Calculated properties

Task: estimate the PBEsol result for AlInSe2 (aluminum indium selenide) in Cm, no. 8 (remark: doubtful: it relaxed to a cell whose proportions differ from the given one's by over 8%).
Answer: single-crystal elastic constant C44 27.71 GPa, Poisson's ratio (Hill) 0.260, longitudinal sound velocity v_l (polycrystalline) 4.053 km/s, shear sound speed (polycrystalline) 2.308 km/s and θ_D^el 270.4 K

Q: What does MACE-MPA-0 (machine-learned potential) give for RbNaPH in P3m1, no. 156?
A: The single-crystal elastic constant C44 is 7.43 GPa, the Poisson's ratio (Hill) is 0.259, the longitudinal sound velocity v_l (polycrystalline) is 3.674 km/s, the shear sound speed (polycrystalline) is 2.095 km/s and the θ_D^el is 238.4 K.

Q: What does PET-OMat-S (machine-learned potential) give for InGa4Al3Sb8 (indium gallium aluminum antimonide) in R3m, no. 160?
A: The single-crystal elastic constant C44 is 23.89 GPa, the Poisson's ratio (Hill) is 0.248, the empirical-model Hv is 4.025 GPa, the longitudinal sound velocity v_l (polycrystalline) is 4.043 km/s, the shear sound speed (polycrystalline) is 2.340 km/s and the θ_D^el is 246.4 K.

Task: estimate the PBEsol result for K2AuCl4 in P4/mmm.
Answer: single-crystal elastic constant C44 6.84 GPa, ω_max(Γ) of the simulation cell 277.1 1/cm, Poisson's ratio (Hill) 0.265, longitudinal sound velocity v_l (polycrystalline) 2.642 km/s, shear sound speed (polycrystalline) 1.493 km/s and θ_D^el 161.2 K

Q: What does PET-OMAD-S (machine-learned potential) give for MgCdZn4S6 in P3m1?
A: The single-crystal elastic constant C44 is 20.91 GPa, the Poisson's ratio (Hill) is 0.332, the longitudinal sound velocity v_l (polycrystalline) is 5.104 km/s, the shear sound speed (polycrystalline) is 2.559 km/s and the θ_D^el is 311.6 K.

Task: estimate the PET-OMat-S (machine-learned potential) result for Zr3AuAl3Si2 (zirconium gold aluminum silicide) in P-62m, no. 189.
Answer: single-crystal elastic constant C44 63.33 GPa, Poisson's ratio (Hill) 0.396, longitudinal sound velocity v_l (polycrystalline) 5.013 km/s, shear sound speed (polycrystalline) 2.079 km/s and θ_D^el 269.6 K

Task: estimate the PBEsol result for CuIn3P2Se2 in P-4m2, no. 115.
Answer: single-crystal elastic constant C44 35.74 GPa, Poisson's ratio (Hill) 0.319, longitudinal sound velocity v_l (polycrystalline) 4.359 km/s, shear sound speed (polycrystalline) 2.245 km/s and θ_D^el 256.8 K

As measured, TiNbCN (alloy, Fm-3m) has a Poisson's ratio of 0.22 (sound velocity).
Q: What does PET-MAD-S 1.6 (machine-learned potential) give for TiNbCN in I-4m2, no. 119?
A: The single-crystal elastic constant C44 is 129.3 GPa, the Poisson's ratio (Hill) is 0.247, the longitudinal sound velocity v_l (polycrystalline) is 8.487 km/s, the shear sound speed (polycrystalline) is 4.919 km/s and the θ_D^el is 742.9 K.

Q: What does PBEsol give for intermetallic ZrPtPd2 in P4/mmm, no. 123?
A: The single-crystal elastic constant C44 is 114.4 GPa, the Poisson's ratio (Hill) is 0.302, the longitudinal sound velocity v_l (polycrystalline) is 5.120 km/s, the shear sound speed (polycrystalline) is 2.725 km/s and the θ_D^el is 361.8 K.

Task: estimate the PET-OMAD-S (machine-learned potential) result for Cu2InGaSe4 (copper indium gallium selenide) in I-4, no. 82.
Answer: single-crystal elastic constant C44 33.18 GPa, Poisson's ratio (Hill) 0.337, longitudinal sound velocity v_l (polycrystalline) 4.049 km/s, shear sound speed (polycrystalline) 2.007 km/s and θ_D^el 236.6 K

Q: What does SevenNet-l3i5 (machine-learned potential) give for Li2BaGeO4 in I-42m, no. 121?
A: The single-crystal elastic constant C44 is 29.83 GPa, the Poisson's ratio (Hill) is 0.306, the longitudinal sound velocity v_l (polycrystalline) is 5.161 km/s, the shear sound speed (polycrystalline) is 2.730 km/s and the θ_D^el is 381.2 K.

Task: estimate the PET-MAD-S 1.6 (machine-learned potential) result for LuInGa2N4 in I-4.
Answer: single-crystal elastic constant C44 98.61 GPa, Poisson's ratio (Hill) 0.323, longitudinal sound velocity v_l (polycrystalline) 5.661 km/s, shear sound speed (polycrystalline) 2.896 km/s and θ_D^el 405.8 K

Task: estimate the PET-OMAD-S (machine-learned potential) result for SrTl2P2 (strontium thallium phosphide) in P6_3/mmc, no. 194.
Answer: single-crystal elastic constant C44 22.42 GPa, Poisson's ratio (Hill) 0.257, longitudinal sound velocity v_l (polycrystalline) 3.421 km/s, shear sound speed (polycrystalline) 1.958 km/s and θ_D^el 215.4 K

Task: estimate the MACE-MPA-0 (machine-learned potential) result for Sc2Rh3Ge (scandium rhodium germanide) in R-3m, no. 166.
Answer: single-crystal elastic constant C44 35.43 GPa, Poisson's ratio (Hill) 0.334, longitudinal sound velocity v_l (polycrystalline) 5.252 km/s, shear sound speed (polycrystalline) 2.619 km/s and θ_D^el 342.8 K

Q: What does HSE06 give for RuCuZn2 in Fm-3m?
A: The single-crystal elastic constant C44 is 101.0 GPa and the Poisson's ratio (Hill) is 0.324.

Q: What does PET-OMat-S+D3(BJ) (machine-learned potential) give for Al3As2Sb in P3m1, no. 156?
A: The single-crystal elastic constant C44 is 30.75 GPa, the Poisson's ratio (Hill) is 0.273, the empirical-model Hv is 5.281 GPa, the longitudinal sound velocity v_l (polycrystalline) is 5.334 km/s, the shear sound speed (polycrystalline) is 2.982 km/s and the θ_D^el is 338.9 K.

Task: estimate the PBEsol result for intermetallic HfTiMoCu in F-43m, no. 216.
Answer: single-crystal elastic constant C44 74.82 GPa, direction-averaged Drude plasma frequency 4.609 eV, bulk resistivity × MFP, directional mean 9.715 10⁻¹⁶ Ω m², Poisson's ratio (Hill) 0.332, longitudinal sound velocity v_l (polycrystalline) 4.926 km/s and shear sound speed (polycrystalline) 2.473 km/s

Task: estimate the PET-OMat-S (machine-learned potential) result for Ta3Li2 in I4/mmm.
Answer: single-crystal elastic constant C44 22.96 GPa, Poisson's ratio (Hill) 0.278, longitudinal sound velocity v_l (polycrystalline) 2.867 km/s, shear sound speed (polycrystalline) 1.589 km/s and θ_D^el 201.5 K

Task: estimate the PET-OMat-S (machine-learned potential) result for BeCdSi2Bi4 in I-4.
Answer: single-crystal elastic constant C44 24.91 GPa, Poisson's ratio (Hill) 0.295, longitudinal sound velocity v_l (polycrystalline) 3.165 km/s, shear sound speed (polycrystalline) 1.706 km/s and θ_D^el 179.6 K

Q: What does HISS give for SrYB2O6 in R-3, no. 148?
A: The single-crystal elastic constant C44 is 37.10 GPa, the Poisson's ratio (Hill) is 0.330, the longitudinal sound velocity v_l (polycrystalline) is 6.144 km/s, the shear sound speed (polycrystalline) is 3.096 km/s and the θ_D^el is 437.1 K.

Q: What does EAM (force field) give for intermetallic MgAgCu2 in I4/mmm, no. 139?
A: The single-crystal elastic constant C44 is 48.98 GPa, the Poisson's ratio (Hill) is 0.378, the longitudinal sound velocity v_l (polycrystalline) is 4.610 km/s, the shear sound speed (polycrystalline) is 2.043 km/s and the θ_D^el is 272.6 K.

Q: What does PBEsol give for Al2NP in R3m, no. 160?
A: The single-crystal elastic constant C44 is 48.31 GPa, the Poisson's ratio (Hill) is 0.296, the empirical-model Hv is 8.013 GPa, the longitudinal sound velocity v_l (polycrystalline) is 8.160 km/s, the shear sound speed (polycrystalline) is 4.394 km/s and the θ_D^el is 592.9 K.

Task: estimate the PET-MAD-S 1.6 (machine-learned potential) result for MgAl2B2O7 in R32, no. 155.
Answer: single-crystal elastic constant C44 14.84 GPa and Poisson's ratio (Hill) 0.328

Task: estimate the SevenNet-0 (machine-learned potential) result for In3AsO4 in P6_3, no. 173.
Answer: single-crystal elastic constant C44 10.57 GPa, Poisson's ratio (Hill) 0.272, longitudinal sound velocity v_l (polycrystalline) 2.393 km/s, shear sound speed (polycrystalline) 1.339 km/s and θ_D^el 159.1 K

Q: What does PET-OMat-S (machine-learned potential) give for CsCaP (cesium calcium phosphide) in P4/nmm, no. 129?
A: The single-crystal elastic constant C44 is 7.03 GPa, the Poisson's ratio (Hill) is 0.270, the longitudinal sound velocity v_l (polycrystalline) is 3.378 km/s, the shear sound speed (polycrystalline) is 1.896 km/s and the θ_D^el is 191.2 K.

Q: What does MACE-MPA-0 (machine-learned potential) give for intermetallic SrHg2Mg2 in I4/mmm, no. 139?
A: The single-crystal elastic constant C44 is 19.04 GPa and the Poisson's ratio (Hill) is 0.383.

Q: What does PET-OMat-S (machine-learned potential) give for intermetallic HfZr3Pt2 in P4mm, no. 99?
A: The single-crystal elastic constant C44 is 63.11 GPa, the Poisson's ratio (Hill) is 0.340, the longitudinal sound velocity v_l (polycrystalline) is 4.201 km/s, the shear sound speed (polycrystalline) is 2.071 km/s and the θ_D^el is 255.4 K.

Q: What does PET-MAD-S 1.6 (machine-learned potential) give for ZrVC (zirconium vanadium carbide) in I-42d, no. 122 (remark: doubtful: the cell is unstable against strain in DFT)?
A: The single-crystal elastic constant C44 is 86.47 GPa, the Poisson's ratio (Hill) is 0.285, the longitudinal sound velocity v_l (polycrystalline) is 6.939 km/s, the shear sound speed (polycrystalline) is 3.806 km/s and the θ_D^el is 525.0 K.

Q: What does PET-MAD-S 1.6 (machine-learned potential) give for SrLaAu2P2 (strontium lanthanum gold phosphide) in P-3m1, no. 164?
A: The single-crystal elastic constant C44 is 35.17 GPa, the Poisson's ratio (Hill) is 0.294, the longitudinal sound velocity v_l (polycrystalline) is 3.670 km/s, the shear sound speed (polycrystalline) is 1.983 km/s and the θ_D^el is 232.0 K.

Q: What does SevenNet-0 (machine-learned potential) give for Eu2Cu2SiGe in P-6m2?
A: The single-crystal elastic constant C44 is 24.39 GPa, the Poisson's ratio (Hill) is 0.351, the longitudinal sound velocity v_l (polycrystalline) is 3.678 km/s, the shear sound speed (polycrystalline) is 1.764 km/s and the θ_D^el is 212.5 K.

Task: estimate the PBEsol result for intermetallic MgHfPtZn in F-43m, no. 216.
Answer: single-crystal elastic constant C44 80.23 GPa, direction-averaged Drude plasma frequency 3.800 eV, bulk resistivity × MFP, directional mean 15.13 10⁻¹⁶ Ω m², Poisson's ratio (Hill) 0.336, longitudinal sound velocity v_l (polycrystalline) 4.162 km/s and shear sound speed (polycrystalline) 2.069 km/s

Q: What does SevenNet-0 (machine-learned potential) give for Y3AlAs4 (yttrium aluminum arsenide) in R3m, no. 160?
A: The single-crystal elastic constant C44 is 8.57 GPa, the Poisson's ratio (Hill) is 0.390, the longitudinal sound velocity v_l (polycrystalline) is 4.199 km/s, the shear sound speed (polycrystalline) is 1.783 km/s and the θ_D^el is 189.8 K.